First-principles data

compound  symmetry  system  observed  method  remark  result
SnCSi  Cm  -  -  PET-OMat-S (machine-learned potential)  -  E_f 0.52 eV/atom
rhombohedral AgNiSeTe  R3m  under 12 GPa pressure  -  DFT-PBEsol  doubtful: the average over energy may be far from the value at the Fermi level itself, and can even change the other way  near-Fermi-level density of states (DOS, window half-width ≈ 0.2 eV) 0.517 states/eV per atom
zinc-blende HgSe  F-43m  -2.4% biaxial strain in the (111) plane  unstrained HgSe (F-43m): volume 28.07 Å³/atom (diffraction)  DFT-r2SCAN  -  cell volume per atom 28.8 Å³ per atom
tetragonal Fe₄Co₃Ni  P4/mmm  -  -  DFT-PBE  -  cell volume per atom 11.5 Å³ per atom
cubic Al₃InAs₄  P4̄3m  uniaxial strain ∥ [110]: +1%, transverse dimensions constant  -  GW (G₀W₀@PBE)  -  computed minimum direct band gap 1.761 eV
trigonal LaYO₃ (lanthanum yttrium oxide)  P3m1  +2% axial strain in the [112̄0] direction  -  DFT-PBEsol  -  cell volume per atom 14.7 Å³ per atom
tetragonal SrAg₂Si₂  I4/mmm  -  volume 20.11 Å³/atom (diffraction)  DFT-r2SCAN  -  cell volume per atom 20.2 Å³ per atom
hexagonal TiO₂ (titanium dioxide)  P6₂22  under biaxial strain of +2% in the (101̄0) plane  unstrained TiO2 (P42/mnm): volume 10.41 Å³/atom (diffraction)  PET-OMat-S (machine-learned potential)  -  cell volume per atom 20.5 Å³ per atom